compound & symmetry & case & measured & method & remark & result \\
\hline
Hf5Zr3N8O4 & Imm2 & - & - & DFT (r2SCAN) & - & cell volume per atom 17.5 A^3/atom \\
MgScCu2 & - & (10-10) film, about 11 Å thick (on the ordered crystal's own axes), with Ag for the outermost Cu & - & DFT (r2SCAN) & - & electron work function 3.90 eV \\
Hf6MoAl & C2/m & - & - & r2SCAN+D3(BJ) & - & density of states within about 0.4 eV of the Fermi energy 0.851 states/eV per atom \\
CaYO₂Cl & C2/m & (010) facet, film thickness 7.9 Å & - & hybrid DFT (HSE06) & - & electron affinity (EA) 1.29 eV \\
Ba₃InSb₂O₉ & P3̄m1 & point defect Cs_Ba (site 1 of 2), Cs doping level: 16.7% & - & HISS & - & density of states within about 0.4 eV of the Fermi energy 0.031 states/eV per atom \\
Ba₂In₃Ga₄Sn & C222 & point defect Zn_Ga (site 2 of 3), 1 out of 12 & - & DFT (r2SCAN) & - & density of states within about 0.4 eV of the Fermi energy 0.289 states/eV per atom \\
Pd₂NiGe₄ & R3̄m & (112̄0) facet, film thickness 3.9 Å & - & hybrid DFT (HSE06) & doubtful: it includes the strain energy of another functional's geometry & E_surf 0.97 J m⁻² \\
Nb8As3P5 & Cmm2 & neutral Nb vacancy (site 3 of 5), 32-atom cell & - & hybrid DFT (HSE06) & - & density of states within about 0.4 eV of the Fermi energy 0.302 states/eV per atom \\
In₄Ga₃As₂Sb₅ & P1 & neutral point defect In_As (next to 4 Ga and 2 In), 28-atom supercell, referenced to the pure elements & - & DFT (r2SCAN) & doubtful: it includes the strain energy of another functional's geometry & formation enthalpy 0.20 eV \\
TaPd₂ & Immm & (010) facet, film thickness 9.6 Å & - & HISS & - & calculated band-gap energy 0.00 eV \\
Hf2Co3Ge & P63/mmc & (10-10) surface, 12.9 Å film & - & optPBE-vdW & - & density of states within about 0.2 eV of the Fermi energy 0.924 states/eV per atom \\
Ag₂Cu₃ & I4/mmm & - & - & PET-OMAD-S (machine-learned potential) & without LO-TO splitting & maximum zone-center phonon frequency (no LO-TO splitting) 232 cm^-1 \\
FeF3 & I41/amd & - & FeF3 (Fd-3m): ordered moment = 3.32 μB (for Fe, by neutron scattering) & DFT (PBEsol) & - & largest on-site spin moment 3.955 μ_B \\
K₂BaThS₄ & P2/m & point defect La_Th, 1 out of 4 & - & DFT (r2SCAN) & - & substitution energy 1.82 eV \\
K₂RuCl₄Br₂ & I4/mmm & (100) facet, film thickness 10.4 Å & - & DFT (r2SCAN) & - & largest on-site spin moment 1.463 μ_B \\
TaNb₃N₄O₄ & C2 & - & - & PBEsol+DMFT & - & maximum long-time d-shell magnetic moment in the paramagnetic phase 0.044 μ_B; max. d-shell μ_inst 1.448 μ_B \\
CsSnSb & C2/m & neutral point defect V_Sb, 36-atom supercell, referenced to the pure elements & - & r2SCAN+SOC & doubtful: it includes the strain energy of another functional's geometry & formation enthalpy 0.96 eV \\
SrCu₂O₂ & Fddd & point defect Se_Cu, 1 out of 12 & - & WC & - & substitution energy 0.71 eV \\
TiGe & - & slab cut parallel to the (001) plane, thickness ≈ 9 Å & - & DFT (r2SCAN) & - & density of states within about 0.2 eV of the Fermi energy 0.415 states/eV per atom \\
Cs₂CdGeO₄ & I4̄ & - & - & hybrid DFT (HSE06) & - & electron effective mass m* 0.37 m₀ \\
CsLiCdO2 & P-1 & (010) surface, 22.5 Å film & - & hybrid DFT (HSE06) & - & mean distance to the closest neighbouring atom 2.242 Å; film thickness (nucleus to nucleus) 21.16 Å; shortest nearest-neighbor distance 1.913 Å \\
TaRh₂Zn & I4/mmm & (100) facet, film thickness 6.1 Å & - & hybrid DFT (HSE06) & - & density of states within about 0.2 eV of the Fermi energy 0.824 states/eV per atom \\
scheelite-type lutetium orthovanadate & - & point defect Se_O, Se doping level: 6.25% & undoped LuVO4 (I41/amd): band gap = 3.8 eV (single crystal) & optB86b-vdW & - & calculated largest eigenvalue gap in the neighborhood of the Fermi level 1.175 eV; calculated highest occupied to lowest unoccupied eigenvalue gap 1.175 eV \\
TiVCSi & Pmm2 & - & - & v2-sregTM & - & density of states within about 0.4 eV of the Fermi energy 0.634 states/eV per atom \\